Calculated properties

* (100) Ni2SbTe2 surface [Amm2, orthorhombic]: RPBE (remark: on the Te side of (100), next to Te) RPBE energy of CH4 fragments coadsorbed on neighboring sites 2.40 eV
* LaCuGe [P-6m2, hexagonal]: r2SCAN net magnetic moment μ 0.00 μB per atom
* Li5SiN3 [C2/m, monoclinic]: evGW0 calculated energy gap 4.38 eV
* strontium fluoroiodide [R-3m, rhombohedral]: DD-r2SCANH with spin-orbit coupling Eg^dir − Eg (DD-r2SCANH) 0.02 eV
* Rb2ScInO4 [C2/m, monoclinic]: r2SCAN calculated energy gap 3.50 eV
* (001) Na3TaCl2F6 surface [P2_1, monoclinic]: r2SCAN+rVV10 IP 8.63 eV
* Pt3Ag overlayer on Co-covered Ru(0001) held at 200 °C: VASP (RPBE) E_exch with layer 2 (minimum) 0.46 eV, M-CO stretch of top-site CO 441 cm⁻¹, ν(C–O) of atop CO 2053 cm⁻¹, desorption temperature (Td) 232 K, fractional surface coverage (θ) of CO 0.00 ML
* Hf8Ni9Sn8 [P-4m2]: r2SCAN mass density 10.64 g/cm³, energy relative to competing phases 27 meV atom⁻¹, E_coh per atom 5.39 eV per atom, density of states at the Fermi level 0.18 per eV per atom
* GaGe14VO32 [Cm]: r2SCAN+rVV10 mass density 6.12 g/cm³, energy relative to competing phases 20 meV atom⁻¹, E_coh per atom 5.19 eV per atom
* ThSiTe [P4/nmm, tetragonal]: r2SCAN calculated energy gap 0.00 eV
* Li2BeS2 [P-4m2, tetragonal]: r2SCAN+rVV10 net magnetic moment μ 0.00 μB per atom
* CdSnP2S6 [P-31c]: r2SCAN net magnetic moment μ 0.00 μB per atom
* (01-12) CaTiCl6 surface [R-3, rhombohedral]: r2SCAN+rVV10 semilocal ionisation potential IP = E_vac − EV 7.94 eV, semilocal electron affinity χ = E_vac − EC 5.60 eV
* barium hydride fluoride [Pnma, orthorhombic]: DD-RSH-CAM with spin-orbit coupling calculated energy gap 6.43 eV
* Mg2Pt [I4/mmm], (001) surface: r2SCAN surface energy 0.66 J m-2
* ThGe(PO4)2 [P-1]: r2SCAN mass density 5.35 g/cm³, energy relative to competing phases 24 meV atom⁻¹, E_coh per atom 5.97 eV per atom
* B33 HfNi [Cmcm]: r2SCAN mass density 12.32 g/cm³, energy relative to competing phases -76 meV atom⁻¹, E_coh per atom 6.01 eV per atom, density of states at the Fermi level 0.56 per eV per atom
* MgPt2TiO4 [C2/m, monoclinic]: r2SCAN net magnetic moment μ 0.00 μB per atom
* spinel cadmium aluminate: HSE06 calculated energy gap 4.48 eV
* BaSc4Au3Ge [P4/nmm, tetragonal]: r2SCAN net magnetic moment μ 0.00 μB per atom
* Cs2Ag2SnS4 [P2/c, monoclinic]: r2SCAN mass density 4.35 g/cm³, energy relative to competing phases 33 meV atom⁻¹, E_coh per atom 3.24 eV per atom; vs observed: Cs2Ag2SnS4 (orthorhombic): density 4.796 g/cm³ (calculated from X-ray cell)
* GaSb, doped with 10^19.35 cm⁻³ Zn, grown at 690 °C with anion share 0.72 and 10^−2 bar of hydrogen, annealed at 450 °C: HSE (33% exact exchange) defect energies in mass action log10 of the free hole concentration p in cm⁻³ 19.35, log10 of the compensating charge concentration in cm⁻³ 15.2, chemical-potential supersaturation -0.633 eV
* BaNd2PdO5 [P4/mbm]: r2SCAN (remark: 4f moments left out) net magnetic moment μ 0.00 μB per atom
* (100) half-Heusler YNiSb surface, no spin: r2SCAN+rVV10 work function 3.40 eV
* cubic rhenium trioxide [Pm-3m, cubic]: r2SCAN ΔHf -1.76 eV per atom; vs observed: formation enthalpy -588.9 kJ/mol, or -1.526 eV/atom (298 K, Barin thermochemical tables)
* LiMgFe4P4 [Cmmm], (111) surface: RPBE RPBE activation energy for N2 dissociation from the gas phase 1.41 eV, RPBE activation energy for N2* dissociation 1.98 eV, N2 dissociation TS energy (RPBE) 1.41 eV, ΔE_ads of undissociated N2 at the RPBE level -0.58 eV, RPBE energy of N2 fragments coadsorbed on neighboring sites 0.08 eV
* UCoSb2 [P4/nmm, tetragonal]: r2SCAN ΔHf -0.45 eV per atom
* NaScSe2 [R-3m, rhombohedral]: r2SCAN V/N 23.0 A^3/atom
* KCuO [I4/mmm], (001) surface: r2SCAN+rVV10 surface energy 0.43 J m-2
* ThCuGeP [P4/nmm], (102) surface: r2SCAN (remark: on (102), nearest to Ge and Th) DFT-r2SCAN reaction barrier for NH3 dissociation from the adsorbed molecular precursor 0.32 eV, DFT-r2SCAN transition-state energy for bond cleavage in NH3 -0.74 eV, dissociative chemisorption energy of NH3 with fragments on neighbouring sites at the r²SCAN level -2.13 eV
* 1.15 µm of Al3GaAs4, doped to 1e15 cm⁻³: VASP (mBJ) (remark: an upper limit) log₁₀ J_tun at breakdown -20 A/cm²
* Li16Ga15AlO32 [R-3m, rhombohedral]: r2SCAN V/N 8.7 A^3/atom